Calculated properties

GaGeSb in #164 by r2SCAN+SOC → average DOS within approximately ±0.2 eV of the Fermi level 0.044 states/eV per atom
PbCoCu2O4 in #123 by r2SCAN meta-GGA → average DOS within approximately ±0.2 eV of the Fermi level 0.379 states/eV per atom, spin polarisation near the Fermi level -45.96 %, C11 180.4 GPa, C12 223.8 GPa, C13 37.24 GPa, C33 68.70 GPa
Y2Ag4GaSi3 in #38 by MACE-MPA-0 (machine-learned potential) → volume 19.1 Å^3/atom
GaBNAs in P-6m2, at 2 GPa by HSE06+D3(BJ) (remark: doubtful: the gap is so narrow that the bands may be crossed or inverted) → theoretical electronic band gap 0.12 eV
Sc2CF2 in P-3m1 by r2SCAN meta-GGA → formation energy -2.74 eV atom⁻¹
NaAgGa2S2Te2 in #5 by HSE06 hybrid DFT → theoretical E_g (direct) 2.227 eV, directionally averaged hole effective mass (harmonic mean) 0.489 mₑ, G_VRH 15.62 GPa, isotropic Young's modulus in the Voigt–Reuss–Hill (VRH) scheme 40.82 GPa, Voigt-Reuss-Hill Poisson ratio ν_VRH 0.306, polycrystalline longitudinal sound velocity 3.491 km/s
BaYAgSe3 in #63 by HSE06 hybrid DFT → ρ_calc 5.814 g/cc, nearest-neighbor distance averaged over all atoms 2.773 Å, lattice parameter a 4.271 Å, lattice constant b 14.22 Å, lattice constant c 10.74 Å, average Ba-site bond length (6 nearest neighbors) 3.369 Å; vs observed: a = 4.239, b = 14.03, c = 10.636 Å (diffraction, on the paper's own axes)
Zr3C2Si in P63/mmc by r2SCAN meta-GGA → ab-plane electron-phonon resistivity at room temperature 28.80 μΩ·cm, c-axis ρ_e-ph at room temperature 34.19 μΩ·cm, electron-phonon coupling constant λ 0.560, mean free path of electrons at room temperature 5.944 nm
Rh7Ga in #225 by PET-OMat-S (machine-learned potential) → bulk elastic modulus 228 GPa
Ba2AuO2Cl in #166 by DFT (PBEsol) → C33 63.60 GPa, C44 11.91 GPa, Voigt-Reuss-Hill Poisson ratio ν_VRH 0.363, polycrystalline longitudinal sound velocity 3.334 km/s, transverse sound velocity v_t of the polycrystalline aggregate 1.545 km/s, θ_D from elastic constants 176.8 K
BaCu2 in #191 by HSE06 hybrid DFT → formation energy -0.04 eV atom⁻¹
ordered In0.5Ga0.5N in #166 by DFT (PBEsol) → ρ_calc 8.077 g/cc, nearest-neighbor distance averaged over all atoms 2.187 Å, lattice parameter a 3.133 Å, lattice constant c 15.42 Å, average In-site bond length (6 nearest neighbors) 2.290 Å
AgCd2AlSe4 in #121 by MN15 → theoretical electronic band gap 3.08 eV
ZnAlPS in #160 by AFQMC → E_coh 3.764 eV atom⁻¹
CsLi2Cl3 in #115 by r2SCAN meta-GGA → theoretical electronic band gap 6.19 eV
HfSn2Te6 in #164, +1% biaxial strain in the (0001) plane by r2SCAN+SOC → average DOS within approximately ±0.2 eV of the Fermi level 0.233 states/eV per atom
AgZnInSeS2 in #1 by r2SCAN meta-GGA → CBM effective mass 0.13 mₑ
Si2Se3O in C2 by DD-PBE0 → theoretical electronic band gap 3.79 eV
Cs2Na2Mg4SbAs3 in I4mm, -2.4% biaxial strain in the (001) plane by r2SCAN meta-GGA → lattice parameter a 6.266 Å, lattice constant c 18.22 Å, ρ_calc 3.507 g/cc, nearest-neighbor distance averaged over all atoms 2.939 Å, distance from magnesium to the closest atom in its first coordination shell 2.649 Å, longest Mg–neighbour distance in the first coordination sphere 3.295 Å
ordered AlP0.5Sb0.5 in #26, at 4 GPa by HSE06 hybrid DFT → theoretical E_g (direct) 1.438 eV
GaSbO4 in #14 by r2SCAN meta-GGA (remark: without LO-TO splitting) → highest phonon wavenumber at q = 0 (without LO–TO splitting) 804 cm-1
Ti2WC2Si in #156 by HSE06 hybrid DFT → formation energy -0.60 eV atom⁻¹
MnHfO3 in #148 by r2SCAN meta-GGA → largest local spin magnetic moment μ_spin 4.353 μB
Hg3Cd5S5Se3 in P3m1 by DFT (PBEsol) → volume 26.2 Å^3/atom